Calculated properties

## Lu₂Si₂O₇ (C2/m)
HSE06@PBE results
computed band gap: 6.6 eV
lab value: optical gap = 7.15 eV (10 K, exciton peak in synchrotron VUV luminescence excitation)

## SiCO₄(110) surface (C222₁), t_film = 9.0 Å
DFT-PBE results
surface energy: -0.2 J/m²